Computed values

potassium sulfide (Fm-3m), (111) surface, 12.5 Å slab
functional: LDA
conduction band minimum below the vacuum level: 1.33 eV

MgGeO3 (C2/m), neutral O vacancy (next to 1 Ge and 2 Mg), 30-atom cell
functional: HSE06@PBE
computed largest spacing between adjacent energy levels near the Fermi level: 4.032 eV
computed occupied-unoccupied gap: 4.032 eV
lab value: undoped MgGeO3 (Pbca): optical gap = 5.68 eV (polycrystal, 295 K, diffuse reflectance)

WMoS2Se2 (P-6m2), neutral O interstitial defect, relative to the pure elements, supercell of 24 atoms
functional: LDA
remark: doubtful: it includes the strain energy of another functional's geometry
defect formation enthalpy ΔH_f: 0.20 eV

tetraindium tritelluride (R-3m), neutral N interstitial defect, supercell of 28 atoms, under tellurium-rich conditions
functional: PBEsol
remark: doubtful
defect formation enthalpy ΔH_f: 1.17 eV